{"compound": "SnCs2Br3I3", "space_group": "Fmm2", "method": "PET-MAD-S 1.6 (machine-learned potential)", "volume [Å³ per atom]": 40.8}
{"compound": "Sn2NiCu3Ag2", "space_group": "Pm", "system": "uniaxial [010] strain of -4.5%, laterally clamped", "method": "DFT (PBE)", "density of states within about 0.2 eV of the Fermi level [states/eV per atom]": 0.393, "energy relative to the unstrained cell [meV/atom]": 18.64, "uniaxial stress, positive in tension [GPa]": -8.688}
{"compound": "GaCuAsCl", "space_group": "I212121", "system": "-0.8% (100) biaxial strain", "method": "DFT (PBE)", "remark": "doubtful: the gap is so narrow that the bands may be inverted", "hole mass (harmonic mean over directions) [m_e]": 0.967}
{"compound": "Mg2Cd4ZnHgTe8", "space_group": "Imm2", "system": "-1% biaxial strain in the (001) plane", "method": "CHGNet 0.3.0 (machine-learned potential)", "energy relative to the unstrained cell [meV/atom]": 0.210, "mean in-plane stress, positive in tension [GPa]": -0.103}
{"compound": "VTaCdO6", "space_group": "P-1", "method": "PBE+U", "volume [Å³ per atom]": 13.1}
{"compound": "Sn2PdIn5", "space_group": "Pmm2", "method": "DFT (PBE)", "formation energy [eV per atom]": -0.03}
{"compound": "ZrTaSi2", "space_group": "R-3m", "system": "+2% (0001) biaxial strain", "method": "MACE-MPA-0 (machine-learned potential)", "remark": "without LO-TO splitting", "highest zone-center phonon [cm⁻¹]": 333}
{"compound": "rhombohedral FeBiO3", "method": "LDA+U", "remark": "not the ground state", "magnetic moment [μB per atom]": 1.00, "experiment": "FeBiO3 (perovskite): saturation moment per atom 0.01 μB (in a saturating field, 5 K, weak ferromagnetism of canted antiferromagnet, epitaxial film, SQUID magnetometry)"}
{"compound": "B2 ZnCu", "method": "DFT (PBE)", "remark": "without LO-TO splitting", "highest zone-center phonon [cm⁻¹]": 209}
{"compound": "Si", "space_group": "Pm-3m", "method": "PET-OMAD-S (machine-learned potential)", "shear modulus (Hill average) [GPa]": 39.27, "Young's modulus (Hill average) [GPa]": 104.1, "elastic constant C11 [GPa]": 240.6, "elastic constant C12 [GPa]": 28.64, "elastic constant C44 [GPa]": 17.18, "Poisson's ratio (Hill average)": 0.325, "experiment": "Si (Fd-3m): shear modulus 66.6 GPa (isotropic aggregate from single-crystal elastic data); Si (diamond cubic, Fd-3m): Poisson's ratio 0.28 (300 K, (100) orientation); Si (diamond, Fd-3m): Young's modulus 160 GPa"}
{"compound": "ordered Al0.75Ga0.25P", "space_group": "P-43m", "system": "uniaxial [001] strain of +1.5%, laterally clamped", "method": "HSE06@PBE", "calculated band gap [eV]": 2.29}
{"compound": "Co6TaAl", "space_group": "P4/mmm", "method": "EAM (force field)", "bulk modulus [GPa]": 168}
{"compound": "ZnPbSe2", "system": "free-standing 2D crystal, biaxial in-plane strain ε = +3%", "method": "PBE0@PBE", "remark": "doubtful", "electron affinity [eV]": 4.99}
{"compound": "anatase-type SnO2", "method": "GW (G0W0@PBE)", "calculated band gap [eV]": 3.50, "experiment": "SnO2 (P42/mnm): band gap 3.5 eV (n-type electrode)"}
{"compound": "HgBr", "space_group": "P63mc", "method": "r2SCAN+D3(BJ)", "formation energy [eV per atom]": -0.23, "experiment": "Hg2Br2 (β, tetragonal, I4/mmm): formation enthalpy -206.94 kJ/mol, or -0.5362 eV/atom (298.15 K)"}
{"compound": "AlInGaN3", "space_group": "P4mm", "method": "DFT (PBEsol)", "density [g/cm³]": 6.438, "mean distance to the nearest neighbour [Å]": 1.999, "lattice constant a [Å]": 2.935, "lattice constant c [Å]": 15.19, "mean distance from the Ga site to its 6 nearest neighbours [Å]": 2.225}
{"compound": "ZnPdSr2Si6", "space_group": "Cm", "system": "10 GPa", "method": "MS2", "density of states within about 0.2 eV of the Fermi level [states/eV per atom]": 0.206}
{"compound": "SnZrS4", "system": "free-standing 2D crystal", "method": "r2SCAN meta-GGA", "ionization energy [eV]": 6.94}
{"compound": "In3NAs2", "space_group": "I-4m2", "method": "PBE+D3(BJ)", "bulk modulus [GPa]": 68}
{"compound": "MoVTi2Si8", "space_group": "C222", "system": "strained +6.75% in shear between [100] and [001]", "method": "DFT (PBEsol)", "density of states within about 0.4 eV of the Fermi level [states/eV per atom]": 0.378}
{"compound": "ordered SnSe1.25S0.75", "space_group": "Cm", "system": "Cm ordering, 50% unlike pairs", "method": "PET-MAD-S 1.6+D3(BJ) (machine-learned potential)", "energy relative to the Cm order with 58% unlike pairs [meV/atom]": -0.391}
{"compound": "ordered In0.5Ga0.5N", "space_group": "P-4m2", "method": "DFT (PBE)", "remark": "without LO-TO splitting", "highest zone-center phonon [cm⁻¹]": 589}
{"compound": "marcasite-type RuAs2", "space_group": "Pnnm", "method": "GW (G0W0@PBE)", "calculated band gap [eV]": 0.80, "experiment": "band gap 0.69 eV (powder, temperature-dependent resistivity)"}
{"compound": "LiC6", "space_group": "P6/mmm", "system": "+3% (0001) biaxial strain", "method": "DFT (PBEsol)", "lattice constant a [Å]": 4.439, "lattice constant c [Å]": 3.649, "density [g/cm³]": 2.107, "mean distance to the nearest neighbour [Å]": 1.601, "shortest distance from Li to its first shell of neighbours [Å]": 2.350, "longest distance from Li to its first shell of neighbours [Å]": 2.350, "experiment": "unstrained LiC6 (P6/mmm): a = 4.32, c = 3.7 Å (in situ neutron powder diffraction)"}